DFT results

Ca2Ba3Ge2N6 [C2/m] / r2SCAN / volume: 18 Å³/atom
wurtzite CuCl [P6_3mc] / r2SCAN / volume: 19 Å³/atom; vs lab value: volume 21.25 Å³/atom (diffraction)
InAuZn2Te4 [I-42m] / r2SCAN+rVV10 / volume: 30 Å³/atom
Sn17Ge2 [P1], spin-unpolarized / r2SCAN / volume: 36 Å³/atom
KNa4Ca4As4O16F [P1] / r2SCAN / volume: 13 Å³/atom
OsRe2C [P-6m2] / PBEsol / volume: 12 Å³/atom
Fe4Ba3Li2As6 [Fmmm] / r2SCAN / volume: 22 Å³/atom
beta-SO3 / optB86b-vdW / volume: 13 Å³/atom; vs lab value: volume 13.78 Å³/atom (diffraction)
Ni8FeMn [P4/m] / r2SCAN / volume: 11 Å³/atom
Hf2AlC MAX phase [P63/mmc] / PBEsol / volume: 16 Å³/atom
Rb2HgGe [Cmcm] / r2SCAN+rVV10 / volume: 36 Å³/atom
Na2IrTaO6 [P21/c] / r2SCAN / volume: 11 Å³/atom
Ni3PH [R-3c] / r2SCAN / volume: 9 Å³/atom
Sr2Rh4IrB4 [Fmmm] / r2SCAN / volume: 14 Å³/atom
PtPSCl [Pc] / r2SCAN / volume: 23 Å³/atom
Al4Be20RuCo4Si [R3m] / r2SCAN / volume: 9 Å³/atom